Formula, Space group, expt., Method, Remark, Result
CsAgF3 (cesium silver fluoride), No. 140, volume 17.94 Å³/atom (diffraction), DFT (r2SCAN), -, volume 17.9 A^3/atom
LaOS, Cmce, -, DFT (r2SCAN), -, theoretical density 5.29 g/cm3; decomposition energy (negative if stable) -2 meV per atom; cohesive energy (E_coh) 6.14 eV/atom
CaMoO3(SeO3), No. 143, -, r2SCAN+U, -, theoretical density 4.18 g/cm3; decomposition energy (negative if stable) 75 meV per atom
YBeScO4 (yttrium beryllium scandium oxide), No. 62, -, DFT (r2SCAN), -, formation enthalpy -3.56 eV/atom
Na3Ni3SnO8 (sodium nickel tin oxide), No. 12, -, hybrid DFT (HSE06), -, HSE06 band gap 2.03 eV
LaPSe, No. 62, -, DFT (PBE), -, volume 24.3 A^3/atom
Ce-Nb-Ru compound CeNb4Ru5, No. 83, -, DFT (r2SCAN), the magnetic order is undecided, maximum atomic magnetic moment μ_max 0.64 μ_B; saturation magnetisation μ_0M_s 0.08 T; spin polarization ratio at the Fermi energy (absolute value) 23 %; energy by which FM order is favored over the best competing order 1 meV per magnetic atom
BaVO3 (barium vanadium oxide), No. 140, -, r2SCAN+U, -, volume 12.4 A^3/atom
C3O3N3Cl3, No. 60, -, r2SCAN+D4, -, formation enthalpy -0.30 eV/atom
Na2MoO4 (sodium molybdenum oxide), No. 227, "volume 13.50 Å³/atom (298 K, diffraction)", hybrid DFT (HSE06), -, volume 13.6 A^3/atom
AgTaF9 (silver tantalum fluoride), No. 1, -, r2SCAN+rVV10, the magnetic order is undecided, net magnetization 0.09 μB per atom
CaFe2B2 (calcium iron boride), No. 139, -, DFT (r2SCAN), -, volume 13.1 A^3/atom
NaTl, P63/mmc, "NaTl (B32, Fd-3m): formation enthalpy -37.6 kJ/mol", DFT (r2SCAN), -, formation enthalpy -0.12 eV/atom
GdMoC2 (gadolinium molybdenum carbide), No. 62, -, DFT (r2SCAN), -, G 103 GPa; tensile modulus 264 GPa
CaWO4 (calcium tungsten oxide), No. 88, -, DFT (r2SCAN), -, calculated energy band gap 4.58 eV
NaCoTiO4, P-6, -, DFT (r2SCAN), -, theoretical density 4.73 g/cm3; decomposition energy (negative if stable) 64 meV per atom; cohesive energy (E_coh) 5.41 eV/atom
FeV2SbO8, No. 44, -, r2SCAN+U, -, formation enthalpy -2.07 eV/atom
Gd-Pt-Pb compound GdPt6Pb, No. 225, -, DFT (r2SCAN), -, maximum atomic magnetic moment μ_max 7.01 μ_B; saturation magnetisation μ_0M_s 0.60 T; spin polarization ratio at the Fermi energy (absolute value) 1 %; energy by which FM order is favored over the best competing order 11 meV per magnetic atom
Ba-Pd-Pb compound BaPdPb, No. 194, -, DFT (PBE), -, theoretical density 7.76 g/cm3; decomposition energy (negative if stable) 75 meV per atom; cohesive energy (E_coh) 3.35 eV/atom; DOS at EF 1.31 per eV per atom
T2-Ta5SiB2, I4/mcm, -, DFT (PBE), -, calculated energy band gap 0.00 eV
KVO3 (potassium vanadium oxide), No. 57, "band gap 3.1 eV (powder, 295 K, diffuse reflectance)", hybrid DFT (HSE06), -, calculated energy band gap 4.66 eV
CdNi2O4 (cadmium nickel oxide), No. 74, -, r2SCAN+U, -, maximum atomic magnetic moment μ_max 1.45 μ_B; saturation magnetisation μ_0M_s 0.30 T; spin polarization ratio at the Fermi energy (absolute value) 100 %; energy by which FM order is favored over the best competing order 12 meV per magnetic atom
K-Sc-Bi compound K3ScBi2, No. 72, -, DFT (r2SCAN), -, formation enthalpy -0.67 eV/atom
K2Mn2V9O17, P1, -, r2SCAN+U, the magnetic order is undecided, maximum atomic magnetic moment μ_max 4.01 μ_B; saturation magnetisation μ_0M_s 0.22 T; energy by which FM order is favored over the best competing order -14 meV per magnetic atom
Fe-Ir-Al compound Fe2Ir2Al, No. 139, -, DFT (PBE), -, "magnetocrystalline anisotropy field μ_0H_A (PBE, self-consistent) 20.2 T; self-consistent PBE magnetic hardness parameter κ 2.89; self-consistent PBE upper bound on the magnetic energy product 291 kJ/m³; spontaneous magnetization μ_0M_s in GGA-PBE 1.21 T"
V-Cr-Os compound VCr2Os2, No. 139, -, DFT (PBE), -, theoretical density 13.61 g/cm3; decomposition energy (negative if stable) 89 meV per atom; cohesive energy (E_coh) 6.12 eV/atom; DOS at EF 1.07 per eV per atom
SrZrO3, Pnma, -, DD-r2SCANH with spin-orbit coupling, -, calculated energy band gap 6.33 eV
Y-Zr-Fe compound YZrFe4, No. 216, -, DFT (r2SCAN), -, formation enthalpy -0.08 eV/atom
DyHTe, No. 187, -, DFT (PBE), 4f moments left out, net magnetization 0.00 μB per atom
Eu-Pd-Cu compound Eu2Pd6Cu, No. 225, -, DFT (r2SCAN), -, volume 18.4 A^3/atom
Chevrel phase HoMo6S8, -, -, DFT (r2SCAN), -, formation enthalpy -1.06 eV/atom
K8Li8Cd3S11 (potassium lithium cadmium sulfide), No. 156, -, r2SCAN+rVV10, -, formation enthalpy -1.31 eV/atom